DFT results

| crystal | symmetry | system | theory | remark | result | measured |
|---|---|---|---|---|---|---|
| monoclinic La24In7SbO48 | Cm | - | the Bethe-Salpeter equation (on r2SCAN's bands) | - | Bethe-Salpeter binding energy E_b of the first singlet exciton 0.390 eV | - |
| trigonal Zr3TaSe8 | P-3m1 | - | r2SCAN+D4 | - | incompressibility 33 GPa | - |
| tetragonal Ba3In2O5Te | P4/mmm | - | r2SCAN meta-GGA | - | crystallographic density D_x 6.48 g/cm^3; E_hull (compound itself excluded from the hull) -8 meV/atom; cohesive energy (E_coh) 4.78 eV/atom | - |
| pyrite-type SnO2 | Pa-3 | - | r2SCANh | - | calculated energy band gap 2.57 eV | SnO2 (rutile, P42/mnm): band gap = 3.62 eV (298 K) |
| monoclinic Sr4Nb5O15(20-1) slab | C2/m | - | r2SCAN meta-GGA | - | r2SCAN E_ads(CH4, molecular) -0.28 eV | - |
| calcium-ferrite-type CaGa2O4 | Pnma | - | r2SCAN+rVV10 | - | modulus of rigidity (G) 106 GPa; modulus of elasticity in tension 269 GPa | - |
| L21 Co2MnSi | - | - | r2SCAN meta-GGA | - | average volume per atom 10.9 Å^3/atom | volume = 11.09 Å³/atom (diffraction) |
| monoclinic Co2PdNb4Te12(20-1) slab | C2/m | spin polarization neglected | r2SCAN+rVV10 | - | E_vac − E_F 4.86 eV | - |
| Hg2ZnSe3 | Cc | neutral Se vacancy, Se-rich | r2SCAN+rVV10 | - | defect formation energy 1.65 eV | - |
| orthorhombic GeAsSe | Pnna | - | HSE06+D3 | - | average volume per atom 24.0 Å^3/atom | volume = 24.94 Å³/atom (diffraction) |
| Ti8N5 | P-4m2 | dilute Ge solute | r2SCAN meta-GGA | - | enthalpy of solution of Ge 2.33 eV; enthalpy of dissolution per Ge atom at saturation 3.89 eV; volume change per Ge solute atom 18.4 Å³ | - |
| monoclinic ScIn2S4 | C2/m | - | HSE06 hybrid DFT | - | calculated energy band gap 2.46 eV | - |
| xenotime-type ScAsO4 | - | - | HSE06 with spin-orbit coupling where it matters, at 300 K | - | electron density-of-states effective mass (HSE06) 0.54 mₑ | - |
| NaSmTe2 | R-3m | - | r2SCAN+rVV10 | - | crystallographic density D_x 5.50 g/cm^3; E_hull (compound itself excluded from the hull) -94 meV/atom | - |
| monoclinic Bi(111) slab | C2/m | - | r2SCAN+rVV10 | - | surface energy γ 0.42 J/m² | Bi (phase not stated): mean surface energy = 0.55 J/m² (523 K, approximate value) |
| ZnZr4N3 | P63/mmc | - | r2SCAN meta-GGA | - | formation energy per atom -1.51 eV/atom | - |
| monoclinic Ti3N2(30-1) slab | C2/m | - | r2SCAN meta-GGA | - | surface energy γ 1.90 J/m² | - |
| tetragonal Y2PbO | P4/nmm | - | r2SCAN meta-GGA | - | crystallographic density D_x 7.43 g/cm^3; E_hull (compound itself excluded from the hull) 21 meV/atom; cohesive energy (E_coh) 5.51 eV/atom; N(E_F) 0.19 per eV per atom | - |
| monoclinic Pb2MnTeO6 | C2/m | - | r2SCAN+U | - | calculated energy band gap 2.22 eV | - |
| rhombohedral LaMg2Ni9(02-21) slab | R-3m | - | RPBE | - | E_ads(O) from RPBE -1.30 eV; RPBE-calculated adsorption energy E_ads for OH -1.40 eV; difference in adsorption energy (O minus OH) calculated with the RPBE functional 0.11 eV | - |
| orthorhombic Fe2Ni5Ga(110) slab | Fmmm | - | r2SCAN meta-GGA | on (110), next to Fe and Ni | final-state energy for H2O dissociation onto adjacent sites (r2SCAN) -0.97 eV | - |
| In2Te5(II) | C2/c | - | HSE06 hybrid DFT | - | calculated E_g^dir 1.58 eV; calculated fundamental gap including spin–orbit effects 1.30 eV | - |
| cubic Fe2CrAl(110) slab | Fm-3m | - | r2SCAN meta-GGA | - | E_vac − E_F 4.70 eV | - |
| ilmenite-type ZnSnO3 | R-3 | - | TASK | - | TASK-calculated energy separation between the lowest direct gap and the fundamental gap 0.06 eV | - |
| cubic Pb2MgWO6 | - | - | HSE06 hybrid DFT | - | HSE06 Fermi surface complexity factor for electrons 3.6; effective mass m* of electrons along the axis of smallest mass from the HSE06 hybrid functional 0.72 mₑ; HSE06 electron effective mass along the heaviest direction 0.72 mₑ; HSE06 minimum direct CB1–CB2 splitting near the CBM 0.00 eV; assured electron Fermi-surface complexity factor N_v*K* at the HSE06 level 1.9; assured electron density-of-states effective mass (HSE06) 0.71 mₑ | - |
| monoclinic Zr6Ga2C | P2_1/c | isolated Cd solute atom | r2SCAN meta-GGA | - | enthalpy of solution of Cd 0.35 eV; enthalpy of dissolution per Cd atom at saturation 0.74 eV; volume change per Cd solute atom 5.6 Å³ | - |
| orthorhombic BaCl2 | - | - | r2SCAN meta-GGA | - | stabilisation energy of the self-trapped hole relative to the delocalised hole 1.078 eV; STH level depth 2.95 eV | - |
| monoclinic Li2Sr2HfSe5 | C2/m | interstitial H | r2SCAN, against HSE06's band edges | - | donor transition level below the conduction band minimum 0.28 eV; depth ΔE of the deepest defect level from the closer of E_c and E_v 0.28 eV; acceptor CTL w.r.t. VBM 1.21 eV; formation energy of H_i⁺ at the VBM 0.31 eV | - |
| Cu2SiSe3 | Cc | - | r2SCAN meta-GGA | - | average volume per atom 20.6 Å^3/atom | - |
| MgCu2-type LaAl2(210) slab | - | - | r2SCAN+rVV10 | - | surface energy γ 1.39 J/m² | - |
| 1T-HfSe2 | P-3m1 | temperature: 300, carriers: electrons, doping: 19 | r2SCAN meta-GGA | - | AMSET peak σS² along the most favourable axis divided by σS² along the least favourable axis at equal n-type doping and 300 K 20.4; peak n-type ZT at 300 K with an assumed lattice thermal conductivity 0.66; deformation potential constant E_1 for electrons 2.8 eV; ε_∞ used in AMSET 9.2 | - |
| KCaCl3 | Cmcm | - | r2SCAN meta-GGA | - | formation energy per atom -2.57 eV/atom | KCaCl3 (orthorhombic, Pnma): formation enthalpy = -1244.3 kJ/mol (298 K) |